monoclinic ZnGa2SeS3 [Cm, no. 8] was studied in DFT-r2SCAN, where its average volume per atom equals 21.6 A^3/atom.
Mg2ZnSeTe2 [I-4m2] was studied in DFT-HSE06, where its average volume per atom equals 29.6 A^3/atom.
rhombohedral Sr2AsBr [R-3m, no. 166] was studied in vdW-DF-cx, where its average volume per atom equals 32.2 A^3/atom.
Within GFN1-xTB (tight binding), monoclinic ordered W0.5Mo0.5S2 [Cm, no. 8] (remark: doubtful: it relaxed to a cell whose proportions differ from the given one's by over 8%) is found to have an average volume per atom of 17.2 A^3/atom.
rhombohedral NaAgF6 [R-3, no. 148] (+2% uniaxial strain along [1-100]) was studied in DFT (LDA), where its average volume per atom equals 12.4 A^3/atom.
Within MACE-MPA-0 (machine-learned potential), MgGa2Si2 [I4/mmm] is found to have an average volume per atom of 18.7 A^3/atom.
Within DFT-PBEsol, cubic YZrIn2 [Fm-3m, no. 225] is found to have an average volume per atom of 23.4 A^3/atom.
hexagonal HfZnNiAl [P6_3mc, no. 186] was studied in HSE12s, where its average volume per atom equals 15.3 A^3/atom.
Within DFT-PBEsol, LiAg2SbS4 [I-4] (-1% uniaxial strain along [110]) is found to have an average volume per atom of 22.5 A^3/atom.
Measurements on NaNbO3 (R-3) find a volume of 12.83 Å³/atom (diffraction). ilmenite-type NaNbO3 [R-3] was studied in r2SCAN+D3(BJ)-ATM, where its average volume per atom equals 12.7 A^3/atom.
Experimentally, ScVO4 (I41/amd) has a volume of 11.79 Å³/atom (296 K, diffraction). Within DFT (LDA), scheelite ScVO4 is found to have an average volume per atom of 9.9 A^3/atom.
BaCaIr2Ge6 [Amm2] (at 6 GPa) was studied in MACE-MPA-0 (machine-learned potential), where its average volume per atom equals 19.7 A^3/atom.
Within r2SCAN+D3(BJ)-ATM, orthorhombic Ge3Si2C [Imm2, no. 44] is found to have an average volume per atom of 17.4 A^3/atom.
La6Sb2Se3S [C2] was studied in HSEsol, where its average volume per atom equals 29.1 A^3/atom.
orthorhombic CsLuGaF7 [Amm2, no. 38] was studied in SOGGA, where its average volume per atom equals 15.0 A^3/atom.
In experiments on unstrained HfN (Fm-3m), the volume is 11.53 Å³/atom (diffraction). Within PET-OMat-S (machine-learned potential), B1 HfN (+1% biaxial strain in the (111) plane) is found to have an average volume per atom of 11.8 A^3/atom.
Experiment gives NbSi2 (P6222) a volume of 14.60 Å³/atom (diffraction). orthorhombic NbSi2 [Cmcm, no. 63] was studied in PET-OMat-S (machine-learned potential), where its average volume per atom equals 15.1 A^3/atom.
TiSiC2 [P3m1] (at 3 GPa) was studied in WC, where its average volume per atom equals 11.4 A^3/atom.
Within PET-OMat-S (machine-learned potential), orthorhombic Y2Fe4SiGe3 [Amm2, no. 38] is found to have an average volume per atom of 15.8 A^3/atom.
Bi2SiO5 [Cmc21] was studied in DFT-PBEsol, where its average volume per atom equals 13.8 A^3/atom.
orthorhombic Cs3RbC4N4 [Fmm2, no. 42] was studied in MACE-MPA-0 (machine-learned potential), where its average volume per atom equals 29.8 A^3/atom.
Within DFT-r2SCAN, tetragonal NbCrC2 [P4/mmm, no. 123] is found to have an average volume per atom of 10.4 A^3/atom.
Within DFT-HSE06, W2AuPd3 [Pmm2] is found to have an average volume per atom of 15.1 A^3/atom.
Within DFT-r2SCAN, trigonal ScGa4AlAs6 [P3m1, no. 156] is found to have an average volume per atom of 23.7 A^3/atom.
Within DFT-PBEsol, monoclinic Pt5Ge [C2/m, no. 12] is found to have an average volume per atom of 15.1 A^3/atom.
monoclinic Ga3AlNAs3 [Pm, no. 6] was studied in DFT-PBEsol, where its average volume per atom equals 19.1 A^3/atom.
Within DFT (LDA), tetragonal MgAg2SnSe4 [I-42m, no. 121] is found to have an average volume per atom of 26.2 A^3/atom.
tetragonal AgZn2GaSe4 [I-42m, no. 121] (+1.2% uniaxial strain along [110]) was studied in DFT-r2SCAN, where its average volume per atom equals 23.9 A^3/atom.
tetragonal Mg2SiTe4 [I-42m, no. 121] was studied in DFT-PBEsol, where its average volume per atom equals 33.5 A^3/atom.
hexagonal ordered Ti0.75Hf0.25 [P6_3/mmc, no. 194] was studied in DFT-HSE06, where its average volume per atom equals 18.6 A^3/atom.
Within PET-OMat-S (machine-learned potential), monoclinic Sc2ZrPdPt2 [C2/c, no. 15] is found to have an average volume per atom of 19.1 A^3/atom.
Within mBEEF, cubic TaPtAl [F-43m, no. 216] is found to have an average volume per atom of 17.8 A^3/atom.